First-principles data

compound & symmetry & theory & a-axis lattice constant [Å] & b lattice parameter [Å] & length of lattice vector c [Å] & D_calc [g/cm3] & average nearest-neighbour interatomic distance [Å] & lab value \\
\hline
Li2CuO2 & Immm & r²SCAN & 2.859 & 3.661 & 9.256 & 3.752 & 1.937 & a = 2.86 Å (295 K, powder XRD, on the paper's own axes), density = 3.68 g/cm³ (single crystal, X-ray diffraction) \\